DFT results

formula & symmetry & functional & result & measured \\
\hline
Rb3BeCl5 & I4/mcm & r2SCAN+rVV10 shifted to the HSE06 gap & long-wavelength refractive index 1.62; high-frequency relative permittivity 2.63; index of refraction at 589 nm 1.64; Δn(λ → ∞) 0.001; optical anisotropy Δn (589 nm) 0.001; Abbe number V$_{d}$ 55 & - \\
O3 Sr1 Te1 & R$\bar{3}$ & r2SCAN+rVV10 shifted to the HSE06 gap & long-wavelength refractive index 1.84; high-frequency relative permittivity 3.39; index of refraction at 589 nm 1.88; Δn(λ → ∞) 0.142; optical anisotropy Δn (589 nm) 0.153; Abbe number V$_{d}$ 32 & - \\
O2 Te1 & P$\bar{1}$ & r2SCAN+rVV10 shifted to the HSE06 gap & long-wavelength refractive index 2.21; high-frequency relative permittivity 4.87; index of refraction at 589 nm 2.29; Δn(λ → ∞) 0.247; optical anisotropy Δn (589 nm) 0.292; Abbe number V$_{d}$ 19 & O2 Te1 (P41212): refractive index = 2.35; O2 Te1 (alpha, tetragonal paratellurite, P41212): electronic permittivity = 5.38 (single crystal, along c, 300 K, FT-IR reflectance); O2 Te1 (tellurite, Pbca): size of the birefringence = 0.35 (single crystal, at 671 nm) \\
Br12 Fe1 La7 & R$\bar{3}$ & r2SCAN+rVV10 shifted to the HSE06 gap & long-wavelength refractive index 2.79; high-frequency relative permittivity 7.78; index of refraction at 589 nm 2.88; Δn(λ → ∞) 0.852; optical anisotropy Δn (589 nm) 0.361; photon energy hν at the 1 per micron onset of direct absorption 0.66 eV & - \\
Rb3KS2 & P-4m2 & r2SCAN+rVV10 shifted to the HSE06 gap & long-wavelength refractive index 1.77; high-frequency relative permittivity 3.14; index of refraction at 589 nm 1.85; Δn(λ → ∞) 0.000; optical anisotropy Δn (589 nm) 0.001; Abbe number V$_{d}$ 13 & - \\
K2 O6 Pu1 Rb2 & C2/m & r2SCAN shifted to the HSE06 gap+SOC & long-wavelength refractive index 1.82; high-frequency relative permittivity 3.30; index of refraction at 589 nm 1.90; Δn(λ → ∞) 0.035; optical anisotropy Δn (589 nm) 0.058; photon energy hν at the 1 per micron onset of direct absorption 2.36 eV & - \\
Bi2 Se4 Zn1 & C2/m & r2SCAN shifted to the HSE06 gap+SOC & long-wavelength refractive index 3.94; high-frequency relative permittivity 15.5; index of refraction at 589 nm 5.06; Δn(λ → ∞) 0.441; optical anisotropy Δn (589 nm) 0.869; photon energy hν at the 1 per micron onset of direct absorption 1.22 eV & - \\
Ga2 S1 Se1 Te1 & Cc & r2SCAN+rVV10 shifted to the HSE06 gap & long-wavelength refractive index 2.78; high-frequency relative permittivity 7.72; index of refraction at 589 nm 3.09; Δn(λ → ∞) 0.174; optical anisotropy Δn (589 nm) 0.251; photon energy hν at the 1 per micron onset of direct absorption 1.50 eV & - \\
Br1 Cl2 K1 Mn1 & P4/mmm & r2SCAN+U+rVV10 shifted to the HSE06 gap & long-wavelength refractive index 1.78; high-frequency relative permittivity 3.16; index of refraction at 589 nm 1.81; Δn(λ → ∞) 0.032; optical anisotropy Δn (589 nm) 0.038; Abbe number V$_{d}$ 32 & - \\
C15H18N2O & P-1 & r2SCAN+rVV10 shifted to the HSE06 gap & long-wavelength refractive index 1.77; high-frequency relative permittivity 3.14; index of refraction at 589 nm 1.83; Δn(λ → ∞) 0.364; optical anisotropy Δn (589 nm) 0.431; Abbe number V$_{d}$ 18 & - \\
Ce1 K2 O15 Si6 & C2/c & r2SCAN shifted to the HSE06 gap & long-wavelength refractive index 1.60; high-frequency relative permittivity 2.57; index of refraction at 589 nm 1.62; Δn(λ → ∞) 0.018; optical anisotropy Δn (589 nm) 0.020; Abbe number V$_{d}$ 42 & - \\
Ba2Zn(BO3)2 & C2/m & r2SCAN shifted to the HSE06 gap & long-wavelength refractive index 1.81; high-frequency relative permittivity 3.26; index of refraction at 589 nm 1.83; Δn(λ → ∞) 0.075; optical anisotropy Δn (589 nm) 0.079; Abbe number V$_{d}$ 59 & - \\
Ga1 Mn1 S7 Y3 & P6$_{3}$ & r2SCAN shifted to the HSE06 gap & long-wavelength refractive index 2.50; high-frequency relative permittivity 6.24; index of refraction at 589 nm 2.64; Δn(λ → ∞) 0.054; optical anisotropy Δn (589 nm) 0.082; Abbe number V$_{d}$ 13 & - \\
Mn1 Mo2 O8 Rb1 & C2/m & r2SCAN+U shifted to the HSE06 gap & long-wavelength refractive index 1.87; high-frequency relative permittivity 3.49; index of refraction at 589 nm 1.92; Δn(λ → ∞) 0.038; optical anisotropy Δn (589 nm) 0.047; Abbe number V$_{d}$ 26 & - \\
Br3 Cr1 Rb1 & P$\bar{1}$ & r2SCAN+U+rVV10 shifted to the HSE06 gap & long-wavelength refractive index 1.81; high-frequency relative permittivity 3.27; index of refraction at 589 nm 1.85; Δn(λ → ∞) 0.051; optical anisotropy Δn (589 nm) 0.059; Abbe number V$_{d}$ 23 & - \\
Cr1 F6 Na1 Sn1 & P$\bar{3}$1c & r2SCAN+U shifted to the HSE06 gap & long-wavelength refractive index 1.64; high-frequency relative permittivity 2.70; index of refraction at 589 nm 1.67; Δn(λ → ∞) 0.003; optical anisotropy Δn (589 nm) 0.006; Abbe number V$_{d}$ 28 & - \\
C$_{10}$H$_{5}$BrF$_{6}$O$_{3}$S & P$\bar{1}$ & r2SCAN+rVV10 shifted to the HSE06 gap & long-wavelength refractive index 1.70; high-frequency relative permittivity 2.89; index of refraction at 589 nm 1.74; Δn(λ → ∞) 0.265; optical anisotropy Δn (589 nm) 0.320; Abbe number V$_{d}$ 20 & - \\
Al3 Ge3 I1 Li4 O12 & P$\bar{4}$3n & r2SCAN shifted to the HSE06 gap & long-wavelength refractive index 1.64; high-frequency relative permittivity 2.67; index of refraction at 589 nm 1.66; Abbe number V$_{d}$ 43; photon energy hν at the 1 per micron onset of direct absorption 4.67 eV; calculated absorption onset relative to the band gap 0.04 eV & - \\
In2 S2 Se1 Si1 & P$\bar{1}$ & r2SCAN+rVV10 shifted to the HSE06 gap & long-wavelength refractive index 2.94; high-frequency relative permittivity 8.66; index of refraction at 589 nm 3.72; Δn(λ → ∞) 0.299; optical anisotropy Δn (589 nm) 0.883; photon energy hν at the 1 per micron onset of direct absorption 2.03 eV & - \\
Ce1 Na1 S2 & R$\bar{3}$m & r2SCAN shifted to the HSE06 gap & long-wavelength refractive index 2.07; high-frequency relative permittivity 4.30; index of refraction at 589 nm 2.15; Δn(λ → ∞) 0.121; optical anisotropy Δn (589 nm) 0.147; Abbe number V$_{d}$ 17 & - \\
Cs1 H3 K1 Na1 & P2$_{1}$/m & r2SCAN shifted to the HSE06 gap & long-wavelength refractive index 1.67; high-frequency relative permittivity 2.80; index of refraction at 589 nm 1.72; Δn(λ → ∞) 0.009; optical anisotropy Δn (589 nm) 0.010; Abbe number V$_{d}$ 18 & - \\
Ra$_{2}$Ag$_{5}$CmS$_{6}$ & C2/m & r2SCAN shifted to the HSE06 gap & long-wavelength refractive index 2.51; high-frequency relative permittivity 6.32; index of refraction at 589 nm 2.72; Δn(λ → ∞) 0.086; optical anisotropy Δn (589 nm) 0.098; photon energy hν at the 1 per micron onset of direct absorption 2.49 eV & - \\
monoclinic CeTaO$_{4}$ & P2$_{1}$/c & r2SCAN+U shifted to the HSE06 gap & long-wavelength refractive index 2.08; high-frequency relative permittivity 4.32; index of refraction at 589 nm 2.13; Δn(λ → ∞) 0.043; optical anisotropy Δn (589 nm) 0.061; photon energy hν at the 1 per micron onset of direct absorption 2.81 eV & - \\
As1 Cl1 O4 Th1 & C2/m & r2SCAN shifted to the HSE06 gap & long-wavelength refractive index 1.82; high-frequency relative permittivity 3.31; index of refraction at 589 nm 1.84; Δn(λ → ∞) 0.104; optical anisotropy Δn (589 nm) 0.112; Abbe number V$_{d}$ 45 & - \\